LuBrI2 [P21/m, #11], biaxial ε∥ = -0.75%, (010) plane / HSE06+D3(BJ) / volume per atom 34 Å³/atom
ZnGeSe3 [R-3] / BLYP / average DOS within approximately ±0.2 eV of the Fermi level 0.091 states/eV per atom
LiAuAl2S4 [I-4, #82] / DSH / computed band-gap energy 3.8 eV
AuSbTe [C2/c, #15] / DFT (PBEsol) (remark: without LO-TO splitting) / highest-frequency Γ mode without LO–TO splitting 162 cm^-1 [experimental value: highest zone-centre phonon = 159 cm⁻¹ (micro-Raman)]
BaZnGa [P-6m2, #187] / DFT (r2SCAN) / formation enthalpy -0.4 eV atom⁻¹
YbHgSn [P63mc, #186], +2% biaxial strain parallel to (0001), zero out-of-plane strain / DFT (r2SCAN) / avg. NN distance rNN 3.014 angstrom / min. Sn–1NN distance 2.940 angstrom / maximum first-shell bond length around tin 3.560 angstrom
B1 ZrC, biaxial ε∥ = -3%, (110) plane / WC / average DOS within approximately ±0.2 eV of the Fermi level 0.149 states/eV per atom
In2ZnSnN4 [Pm, #6] / WC (remark: doubtful: it includes the strain energy of another functional's geometry) / formation enthalpy 0.0 eV atom⁻¹
InGa2P3 [P3m1, #156], biaxial ε∥ = -0.8%, (0001) plane / PET-MAD-S 1.6+D3(BJ) (machine-learned potential) / volume per atom 21 Å³/atom
AlBP2 [R3m, #160], +1.2% shear deformation between [1-100] and [0001] / CHGNet 0.3.0 (machine-learned potential) / energy difference ΔE with respect to the unstrained lattice 0.215 meV atom⁻¹ / τ 0.291 GPa
LiCuGa2Se4 [I-42m, #121], fixed LiCuAl2Se4 cell / DFT (r2SCAN) / lowest optical-branch frequency at the BZ center (negative for an imaginary mode) 70.60 cm^-1
SrAg2PbS4 [I-42m, #121] / DFT (PBEsol) / formation enthalpy -0.6 eV atom⁻¹
AuBiTe2 [R-3m, #166], fixed InBiTe2 cell / DFT (PBEsol) (remark: without LO-TO splitting) / highest-frequency Γ mode without LO–TO splitting 88 cm^-1
half-Heusler LuPtBi [F-43m, #216] / PET-OMAD-S (machine-learned potential) / aggregate compressional wave velocity VP 3.444 km/s / S-wave velocity of the polycrystalline material 1.813 km/s / elastic-constant Debye temperature TD 209.7 K [experimental value: Debye temperature = 190 K (cubic half-Heusler, calorimetric, specific heat)]
Au2SiTe3 [Cmc21, #36] / HSEsol / computed band-gap energy 1.3 eV
BaTlO6I [P312, #149] / DFT (r2SCAN) / volume per atom 17 Å³/atom